First-principles data

[GW (G₀W₀@r²SCAN)] ordered In0.5Ga0.5Se in Pmma: computed width of the largest electronic gap close to EF = 1.728 eV, computed HOMO-LUMO gap = 1.728 eV
[r²SCAN] Al4In2As3Sb3 in P1: computed width of the largest electronic gap close to EF = 0.742 eV, computed HOMO-LUMO gap = 0.742 eV
[TASK] ilmenite-type TiZnO3: computed width of the largest electronic gap close to EF = 3.981 eV, computed HOMO-LUMO gap = 3.981 eV; vs experiment: band gap 3.06 eV
[r²SCAN] ordered Mg0.125Zn0.875S0.625Se0.375 in P3m1, As_S (site 5 of 5), sublattice concentration 1/15: computed width of the largest electronic gap close to EF = 2.045 eV, computed HOMO-LUMO gap = 0.000 eV
[SCAN0] aluminum bromide AlBr4 in P-1, Cl_Br (site 2 of 4), 4.17% Cl-doped: computed width of the largest electronic gap close to EF = 4.471 eV, computed HOMO-LUMO gap = 4.471 eV
[GGA-PBEsol] Cd3ZnS4 in Amm2: computed width of the largest electronic gap close to EF = 1.115 eV, computed HOMO-LUMO gap = 1.115 eV
[HSE] stannite-type CdCu2GeTe4, Pb_Cu, sublattice concentration 1/8: computed width of the largest electronic gap close to EF = 0.505 eV, computed HOMO-LUMO gap = 0.000 eV
[DD-PBE0] lithium tin bromide LiSnBr3 in R3c, Ge_Sn, sublattice concentration 1/8: computed width of the largest electronic gap close to EF = 4.593 eV, computed HOMO-LUMO gap = 4.593 eV
[r²SCAN0] ordered GaSe0.75S0.25 in C2/m: computed width of the largest electronic gap close to EF = 2.899 eV, computed HOMO-LUMO gap = 2.899 eV
[HSE] magnesium cadmium mercury telluride Mg2Cd3HgTe6 in P-4m2, neutral Cd_Te (site 2 of 3), 24-site supercell: computed width of the largest electronic gap close to EF = 0.926 eV, computed HOMO-LUMO gap = 0.000 eV
[r²SCAN] Zn3S2Se in P63mc, Cd_Zn (next to 3 S and 1 Se), sublattice concentration 1/24: computed width of the largest electronic gap close to EF = 2.150 eV, computed HOMO-LUMO gap = 2.150 eV
[DD-RSH-CAM] ordered Cd0.5Zn0.5In2O4 in C2/m, neutral V_In (6-fold site), 28-site supercell (remark: doubtful): computed width of the largest electronic gap close to EF = 0.651 eV, computed HOMO-LUMO gap = 0.000 eV
[optB88-vdW] AgLaGeTe3 in P21/m, neutral V_Te (next to 1 Ag, 2 Ge and 3 La), 24-site supercell: computed width of the largest electronic gap close to EF = 0.880 eV, computed HOMO-LUMO gap = 0.880 eV
[r²SCAN] Mg3ZnO4 in C2/m, neutral Zn interstitial, 32-atom cell: computed width of the largest electronic gap close to EF = 2.280 eV, computed HOMO-LUMO gap = 1.061 eV
[HSE] Zn2Sn2As3Sb in C2: computed width of the largest electronic gap close to EF = 0.490 eV, computed HOMO-LUMO gap = 0.490 eV
[WC] thortveitite-type Ca2As2O7 in C2/m, Sn_As, sublattice concentration 1/6: computed width of the largest electronic gap close to EF = 3.131 eV, computed HOMO-LUMO gap = 0.106 eV
[HSE06+D3(BJ)] ordered GaTe0.375Se0.5S0.125 in P1: computed width of the largest electronic gap close to EF = 1.055 eV, computed HOMO-LUMO gap = 1.055 eV
[RS-DDH] lead oxide PbO in I4/m, Cu_Pb, sublattice concentration 1/12 (remark: doubtful): computed width of the largest electronic gap close to EF = 2.298 eV; vs experiment: undoped PbO (phase not stated): band gap 1.9 eV (298 K)
[GGA-PBEsol] copper platinum bismuth sulfide CuPtBiS3 in P212121, Se_S (next to 1 Cu and 2 Pt), sublattice concentration 1/24: computed width of the largest electronic gap close to EF = 0.448 eV, computed HOMO-LUMO gap = 0.448 eV
[r²SCAN] scheelite-type ZrGeO4, Mn_Ge, 12.5% Mn-doped: computed width of the largest electronic gap close to EF = 1.559 eV, computed HOMO-LUMO gap = 1.559 eV
[HSE] BaAs2O6 in C2/c: computed width of the largest electronic gap close to EF = 4.981 eV, computed HOMO-LUMO gap = 4.981 eV
[HISS] niobium vanadium oxide NbVO5 in Pmn21: computed width of the largest electronic gap close to EF = 4.226 eV, computed HOMO-LUMO gap = 4.226 eV
[GGA-PBEsol] copper zinc iodide Cu2ZnI4 in I-42m, neutral I_Cu, 35-site supercell: computed width of the largest electronic gap close to EF = 1.109 eV, computed HOMO-LUMO gap = 1.109 eV; vs experiment: Cu2ZnI4 (I-42m): band gap 3.1 eV (film, optical absorption)
[PBE0-1/3] Ge5Si in P-6m2: computed width of the largest electronic gap close to EF = 1.802 eV, computed HOMO-LUMO gap = 1.802 eV
[r²SCAN] Si6C5Ge in C222: computed width of the largest electronic gap close to EF = 0.437 eV, computed HOMO-LUMO gap = 0.437 eV
[DD-r²SCANH] indium gallium aluminum nitride In2Ga2Al3N7 in Cm, B_Al (site 3 of 3), sublattice concentration 1/6: computed width of the largest electronic gap close to EF = 3.119 eV, computed HOMO-LUMO gap = 3.119 eV
[r²SCAN] perovskite GaYO3 in Pnma, Cd_Y, sublattice concentration 1/8: computed width of the largest electronic gap close to EF = 4.170 eV, computed HOMO-LUMO gap = 0.000 eV
[HISS] Chevrel-phase Mo3Se4, C_Se (3-fold site), sublattice concentration 1/16: computed width of the largest electronic gap close to EF = 1.018 eV, computed HOMO-LUMO gap = 0.300 eV; vs experiment: undoped Mo3Se4 (Chevrel phase, R-3): band gap 0 eV (a metal, no gap)
[r²SCAN0] iron titanium oxide FeTi2O5 in P-1: computed width of the largest electronic gap close to EF = 2.912 eV, computed HOMO-LUMO gap = 2.912 eV, highest spin magnetic moment among all atomic sites = 3.640 μB
[GGA-PBEsol] gallium aluminum nitride Ga6AlN7 in I-4m2, C_N (site 2 of 4), 7.14% C-doped: computed width of the largest electronic gap close to EF = 1.622 eV, computed HOMO-LUMO gap = 0.000 eV
[HISS+SOC] fergusonite NbLaO4, Sc_La, 12.5% Sc-doped: computed width of the largest electronic gap close to EF = 6.013 eV, computed HOMO-LUMO gap = 6.013 eV; vs experiment: undoped NbLaO4 (monoclinic fergusonite, C2/c): band gap 4.35 eV (powder, UV-vis diffuse reflectance)
[r²SCAN] TiRb2BrI5 in I4mm, neutral I_Br, 36-site supercell: computed width of the largest electronic gap close to EF = 1.009 eV, computed HOMO-LUMO gap = 1.009 eV